First-principles data

Calculations on a two-dimensional (2D) nanosheet of orthorhombic ordered W0.5Mo0.5Se2 [No. 59] (2 layers) with PBE+D3(BJ) yield a calculated VBM–CBM gap of 1.15 eV. Experimentally, W0.5Mo0.5Se2 (monolayer, P63/mmc) has an optical gap of 1.57 eV (monolayer, 300 K, photoluminescence).
With mBJ, we obtain for wurtzite AlAs [P63mc] a calculated VBM–CBM gap of 2.38 eV. In experiments on AlAs (F-43m), the band gap is 2.16 eV.
With PBE0@PBE, we obtain for In2AlP2As [P3m1] a calculated VBM–CBM gap of 2.17 eV.
With DFT-PBE, we obtain for Nb4TaC2N3 [Pm] a calculated VBM–CBM gap of 0.00 eV.
With DFT (LDA), we obtain for a two-dimensional (2D) nanosheet of tetragonal PdAs2 (palladium diarsenide) [No. 139] (5 layers) a calculated VBM–CBM gap of 0.00 eV.
Calculations on a (110)-oriented surface of tetragonal PdSi (palladium monosilicide) [No. 129] (9.6 Å film) with DFT (LDA) yield a calculated VBM–CBM gap of 0.00 eV. In the lab, bulk PdSi (B31, Pnma) shows a band gap of 0 eV (a metal, no gap).
Calculations on a (10-10)-oriented surface of hexagonal MoGe [No. 191] (6.2 Å film) with DFT-PBEsol yield a calculated VBM–CBM gap of 0.00 eV.
With PBE+D3(BJ), we obtain for a (11-20)-oriented surface of rhombohedral CdIn4As4S [No. 160] (4.3 Å film) a calculated VBM–CBM gap of 1.53 eV.
With PBE0@PBE, we obtain for a (11-20)-oriented surface of rhombohedral PbSnSSe [No. 160] (8.4 Å film) a calculated VBM–CBM gap of 2.03 eV.
With r2SCAN+rVV10, we obtain for the (001) surface of Cu [Fm-3m] (14.3 Å film) a calculated VBM–CBM gap of 0.00 eV. As measured, bulk Cu (Fm-3m) has a band gap of 0 eV (a metal, no gap).
Calculations on cubic Y2ZnSe4 [No. 227] with DFT-PBEsol (remark: doubtful: the gap is so narrow that the bands may be crossed or inverted) yield a calculated VBM–CBM gap of 0.09 eV.
With DFT-PBEsol, we obtain for a (100)-oriented surface of orthorhombic Fe3Co2Ni [No. 65] (3.8 Å film) a calculated VBM–CBM gap of 0.00 eV.
Calculations on a two-dimensional (2D) nanosheet of rhombohedral GeBi2Te4 [No. 166] (2 layers) with rev-vdW-DF2 yield a calculated VBM–CBM gap of 0.63 eV. As measured, bulk GeBi2Te4 (R-3m) has a band gap of 0.18 eV.
With DFT-HSE06, we obtain for SnGe [F-43m] a calculated VBM–CBM gap of 0.00 eV.
Calculations on a two-dimensional (2D) nanosheet of rhombohedral Sn3S5Se [No. 146] (2 layers) with HSE06@PBE yield a calculated VBM–CBM gap of 2.04 eV.
With RPBE, we obtain for orthorhombic Pt3Ge2 [No. 63] a calculated VBM–CBM gap of 0.00 eV.